Computed values

crystal, symmetry, system, method, remark, result, experiment
ordered Sn0.5Ge0.5O2, No. 14, -, HSE06 hybrid DFT, -, calculated bandgap energy 2.56 eV, -
ordered Sc0.5In0.5N, No. 156, "neutral scandium vacancy (site 2 of 3), 36-atom cell", DFT-LDA, "doubtful: the moment doesn't fit the electron count, so bands are partly filled on this k-mesh", total spin magnetic moment of the cell 1.422 μB; largest atomic spin magnetic moment 0.231 μB, -
Ga3Te2Se, No. 12, -, HSE06@PBE, -, calculated minimum direct energy gap 1.252 eV, "Ga3Te2Se (alloy, C2/m): band gap = 1.78 eV (nanostructure, room-temperature photoluminescence)"
ordered PbSe0.75S0.25, No. 221, -, GGA-PBE, -, bulk elastic modulus 48 GPa, -
Cd2ZnSe2Te, No. 1, -, PET-MAD-S 1.6 (machine-learned potential), -, mean atomic volume 28.7 Å3/atom, -
WGeSi, No. 107, "(100) facet, 8.1 Å film", GGA-PBEsol, -, vacuum work function 4.93 eV, -
Ru2Ir, No. 71, "(100) facet, 8.1 Å film", r2SCAN meta-GGA, -, vacuum work function 4.40 eV, -
HfSSe, No. 156, "nanosheet, 2 layers", GGA-PBE, -, effective mass of electrons 0.38 m_e, -
pyrite-type PtP2, Pa-3, -, HSE06 hybrid DFT, -, calculated minimum direct energy gap 2.206 eV, -
SrAgSF, P4/nmm, "(100) surface, 4.0 Å film", GGA-PBEsol, -, electron affinity χ 3.40 eV, -
BaSrNb2O6, No. 123, "neutral oxygen vacancy (4-fold site), 30-atom cell", r2SCAN meta-GGA, -, DOS near EF (about ±0.4 eV) 0.315 states/eV per atom, -
CaMnZn2, No. 129, -, DFT-LDA, doubtful: it includes the strain energy of another functional's geometry, ΔHf 0.33 eV/atom, -
InGaNAs, No. 156, "(11-20) facet, 5.3 Å film", DFT-LDA, -, surface energy γ 0.29 J m⁻², -
Ti7Nb3Si6, No. 189, -, SevenNet-0 (machine-learned potential), -, ΔHf -0.79 eV/atom, -
AlB2, P6/mmm, -, GGA-PBE, -, DOS near EF (about ±0.4 eV) 0.127 states/eV per atom, -
ZrN (zirconium nitride), No. 71, -, DFT-LDA, -, DOS near EF (about ±0.4 eV) 0.336 states/eV per atom, -
beta-cobalt aluminide, -, "(110) facet, 10.0 Å film", GGA-PBE, -, DOS near EF (about ±0.2 eV) 0.614 states/eV per atom, -
KAgCu6O4, R-3m, -, GGA-PBE, -, ΔHf -0.45 eV/atom, -
Zr2TaNbN4, No. 25, "scandium substitutional on zirconium (site 1 of 2), 25% Sc", GGA-PBEsol, -, DOS near EF (about ±0.4 eV) 0.339 states/eV per atom, -
ordered InTe0.5Se0.5, No. 8, "nanosheet, 1 layer", r2SCAN+rVV10, doubtful, electron affinity χ 4.13 eV, -
AgCuNiSn, F-43m, "(110) surface, 4.4 Å film", GGA-PBE, -, nearest-neighbor distance averaged over all atoms 2.620 Å; slab thickness d between the centres of the outermost atoms 2.925 Å; minimum nearest-neighbour distance 2.587 Å, -
rock salt scandium monosulfide, -, -, r2SCAN meta-GGA, -, DOS near EF (about ±0.2 eV) 0.488 states/eV per atom; mean Fermi velocity ⟨vF⟩ 7.807 10⁵ m/s, -
MnCoPtNi, No. 74, -, r2SCAN meta-GGA, -, DOS near EF (about ±0.4 eV) 0.663 states/eV per atom; spin polarization near the Fermi level -38.83 %; largest atomic spin magnetic moment 3.606 μB, -
Ga5AlP2As4, No. 6, -, GGA-PBEsol, -, calculated largest energy gap near the Fermi level 0.958 eV; calculated E_LUMO − E_HOMO 0.958 eV, -
L10 FeNi, -, -, GGA-PBE, -, magnetization M 1.62 μ_B/atom, "Fe0.5Ni0.5 (alloy, Fm-3m): saturation moment per atom = 1.65 μB (magnetisation)"
4H-niobium diselenide, -, "nanosheet, 1 layer", r2SCAN+D3(BJ), -, vacuum work function 5.71 eV, NbSe2 (P63/mmc): work function = 5.9 eV
ordered W0.5Mo0.5S2, No. 187, -, HSE06 hybrid DFT, -, calculated largest energy gap near the Fermi level 1.390 eV; calculated E_LUMO − E_HOMO 1.390 eV, "W0.5Mo0.5S2 (alloy, P63/mmc): band gap = 1.4 eV (photoluminescence at ambient conditions)"
CsRbPdCl6, No. 216, -, GGA-PBEsol, doubtful, total (electronic + ionic) dielectric constant 6.6, -
CdSiAs2 (cadmium silicon arsenide), No. 160, "(11-20) facet, 8.2 Å film", GGA-PBE, -, VBM depth below vacuum 4.86 eV, -
CoCl2 (cobalt chloride), No. 164, "nanosheet, 1 layer", DFT-LDA, -, vacuum work function 6.23 eV, -
VSe (vanadium monoselenide), No. 194, -, GGA-PBEsol, not the ground state, mean atomic volume 16.7 Å3/atom, volume = 16.59 Å³/atom (diffraction)
W2MoC3, No. 187, "phosphorus substitutional on carbon (next to 6 W), 1 in 12", r2SCAN meta-GGA, -, ΔE_sub 1.02 eV, -